Within PBEsol, Ru2Ni4AlGe5 (I4/mmm) is found to have an electronic density of states near the Fermi level (within about 0.4 eV) of 0.416 states/eV per atom, a VRH shear modulus G of 52.00 GPa, a polycrystalline Young's modulus (Hill) of 142.7 GPa, a Γ-point frequency of the computational cell's topmost phonon branch of 311.9 cm-1, a Poisson's ratio νH in the Hill approximation of 0.372 and a vL (polycrystal) of 5.310 km s⁻¹.

BaCaN4 (C2) (-1% biaxial strain in the (001) plane) was studied in HSE06 (remark: doubtful: the k-mesh, or the interpolation on it, may be too coarse; without LO-TO splitting), where its highest Γ-point phonon frequency equals 1677 cm-1.

Within HSE06, GaAgSe2O8 (C2/m, no. 12) (remark: doubtful: it includes the strain energy of another functional's geometry) is found to have a formation enthalpy of -0.85 eV/atom.

Al4CuPtRh2 (R-3m, no. 166) was studied in HISS, where its volume per atom equals 13.3 Å³ per atom.

Within WC, Mg3CdTe4 (P-43m) (-1% uniaxial strain along [111]) is found to have a calculated band gap Eg of 1.86 eV. Experimentally, Mg3CdTe4 (alloy, F-43m) has a band gap of 2.8 eV (film).

Within AM05, Sc2S3 (scandium(III) sulfide) (R-3c, no. 167) (under biaxial strain of +0.8% in the (11-20) plane) is found to have a calculated band gap Eg of 1.49 eV. Measurements on unstrained Sc2S3 (Fddd) find a band gap of 2.8 eV.

Within PET-OMat-S (machine-learned potential), AlGa2In3P6 (P-4m2, no. 115) is found to have a formation enthalpy of -0.34 eV/atom.

Within vdW-DF3-opt1, AlIrTaLi (F-43m, no. 216) is found to have a calculated smallest direct gap of 1.252 eV.

Within PET-OMat-S (machine-learned potential), Sc2Te3 (scandium(III) telluride) (P21/m, no. 11) is found to have a bulk elastic modulus of 30 GPa.

ordered Sc0.75Al0.25N (C2/m, no. 12) was studied in r2SCAN, where its volume per atom equals 10.6 Å³ per atom.

Bi2Ba2O5 (P21/c, no. 14) was studied in vdW-DF3-opt1, where its volume per atom equals 18.4 Å³ per atom.

CrVMoTaC2 (P4mm, no. 99) (uniaxial [110] strain of +2%) was studied in PBEsol (remark: without LO-TO splitting), where its highest Γ-point phonon frequency equals 725 cm-1.

monoclinic silver carbonate (under biaxial strain of +1.5% in the (010) plane) was studied in r2SCAN, where its calculated smallest direct gap equals 1.570 eV.

Within HSE06, BiFeTe (P21/c, no. 14) (remark: doubtful: the cells may differ in a second way, such as a distortion that only some of them made, so their differences needn't come from the stated change) is found to have a min. optical phonon freq. at Γ (imag. as negative) of 69.99 cm-1.

Within HSE06, Ni2FeTe4 (C2/m, no. 12) (at 10 gigapascals) is found to have a min. optical phonon freq. at Γ (imag. as negative) of 59.99 cm-1.

kesterite copper cadmium germanium sulfide (I-4, no. 82) was studied in PET-OMat-S (machine-learned potential), where its volume per atom equals 20.4 Å³ per atom. In experiments on Cu2CdGeS4 (Pmn21), the volume is 19.85 Å³/atom (diffraction).

BaMgO2 (Pmma) was studied in r2SCAN (remark: doubtful: two programs disagree under PBEsol), where its nearest-neighbor distance averaged over all atoms equals 2.296 Å and its mean interatomic distance between magnesium and its 6 nearest neighbouring atoms equals 2.426 Å.

ordered Mg0.75Zn0.25O (P-6m2, no. 187) (at 1.5 gigapascals) was studied in rigid-ion Morse (force field), where its volume per atom equals 11.0 Å³ per atom.

ordered Ga0.5Al0.5P (R-3m, no. 166) (under biaxial strain of +3% in the (0001) plane) was studied in PBEsol, where its min. optical phonon freq. at Γ (imag. as negative) equals 58.42 cm-1.

Sc4NiCu3 (P4/mmm) was studied in PET-OMat-S (machine-learned potential), where its VRH shear modulus G equals 35.74 GPa, its polycrystalline Young's modulus (Hill) equals 94.85 GPa, its C11 equals 123.9 GPa, its C12 equals 74.64 GPa, its C13 equals 76.13 GPa and its C33 equals 119.9 GPa.

KAgTe (P63/mmc) was studied in SevenNet-0 (machine-learned potential), where its formation enthalpy equals -0.69 eV/atom.

monoclinic barium bismuthate (C2/m, no. 12) (under biaxial strain of -1% in the (001) plane) was studied in r2SCAN, where its min. optical phonon freq. at Γ (imag. as negative) equals 61.91 cm-1.

NiCoRuW (Pmmm, no. 47) (under biaxial strain of +3% in the (001) plane) was studied in WC, where its magnetic moment per atom equals 0.15 Bohr magnetons per atom.

Within TM, Sc2AsTe (P63/mmc, no. 194) (under biaxial strain of -2% in the (0001) plane) is found to have an electronic density of states near the Fermi level (within about 0.2 eV) of 0.502 states/eV per atom, an elastic strain energy of 8.004 meV/atom and a mean in-plane stress σ∥ (positive = tensile) of -2.815 GPa.